Compound	Space group	System	Functional	Remark	Volume per atom [Å³/atom]	measured
Ga2O3	P63/mmc	-	hybrid DFT (HSE06)	-	10.2	Ga2O3 (C2/m): volume = 10.44 Å³/atom (273 K, diffraction)
GeHfO4	Amm2	-	DFT (r2SCAN)	-	23.2	GeHfO4 (I41/a): volume = 10.34 Å³/atom (diffraction)
CaPb2Te2Se	Immm	-	DFT (r2SCAN)	-	32.4	-
Ge13SiC2	Cm	uniaxial [001] strain of -3%	PET-MAD-S 1.6+D3(BJ) (machine-learned potential)	-	19.0	-
NiAgCu2	P2/m	-1% biaxial strain in the (100) plane	DFT (r2SCAN)	-	12.5	-
MnIr4CuGa2	P4/mmm	-	DFT (LDA)	not the ground state	13.0	-
In8Ge3	C2/m	+1.2% equibiaxial strain in (001)	DFT-PBEsol	-	23.9	-
PbMgSn2Te4	Cmmm	-	WC	-	30.2	-
SnCdTeSe	P4/mmm	-	CHGNet 0.3.0 (machine-learned potential)	-	29.0	-
ZrTaTi6	Amm2	-	MACE-MPA-0 (machine-learned potential)	-	18.0	-
ZnGeO3	R32	-	DFT (r2SCAN)	-	9.8	-
MnCo3Al2	P-3m1	-1.5% uniaxial strain along [0001]	PET-OMat-S (machine-learned potential)	-	11.5	-